Computed values

| Compound | Symmetry | Case | Functional | Result | measured |
|---|---|---|---|---|---|
| Cd3MgS2Te2 | R3m | - | HSE06 | volume 30 Å³ per atom | - |
| BaGa | P-1 | - | PBEsol | volume 32 Å³ per atom | - |
| HfZr₄CN₄ | R3m, rhombohedral | +1.5% axial strain along [1-100] at fixed cross-section | PBEsol | theoretical band gap 0.0 eV | - |
| alpha-MnSO₄ | - | -2.4% biaxial strain parallel to (001) | r2SCAN | largest spin moment on one atom 4.199 μB; energy relative to the unstrained cell 6.037 meV/atom; mean in-plane stress, positive in tension -3.362 GPa | MnSO4 (Cmcm): ordered moment 4.8 μB (for Mn, at 4.2 K, by neutron diffraction, on a polycrystal) |